Computed values

Measurements on ZrC (Fm-3m) find a volume of 12.98 Å³/atom (298 K, diffraction). With PBE, we obtain for B1 ZrC a volume of 13.1 Å³/atom.
Calculations on AgBiO3 (R-3, rhombohedral) with PBEsol+D3(BJ) yield a density of states within about 0.4 eV of the Fermi level of 0.668 states/eV per atom.
Calculations on Pb2SeTe (P-1) with PBEsol yield a lattice constant a of 4.434 Å, a lattice constant b of 7.661 Å and a lattice constant c of 7.690 Å.
With PBE, we obtain for a Sb2STe2(010) slab (C2/m, monoclinic) (d_slab = 8.3 Å) (remark: doubtful: the cells may differ in a second way, such as a distortion that only some of them made, so their differences needn't come from the stated change) a distance between the film's outermost nuclei of 9.377 Å.
With PBEsol, we obtain for neutral O_i in Y2TaNbO8 (C2, monoclinic) (24-atom simulation cell, with respect to the elemental phases) a formation energy of 1.33 eV.
With PBEsol, we obtain for Sc3InGa2N6 (P3m1, trigonal) an elastic constant C33 of 188.4 GPa, an elastic constant C44 of 61.16 GPa, a highest zone-centre vibration of the computed cell of 675.4 cm⁻¹ and an energy of mixing from ScInN2 and ScGaN2 in the P3m1 structure of 20.23 meV/atom.
With PBEsol, we obtain for a SnGeSi(001) slab (C2/m, monoclinic) (10.6 Å slab, dangling bonds saturated with H) a surface energy relative to the bulk and H2 molecules of 0.566 J/m².
Calculations on Ga substituting for Si in Si2GeO6 (C2) (1 in 8) with PBE yield a substitution energy of 5.56 eV.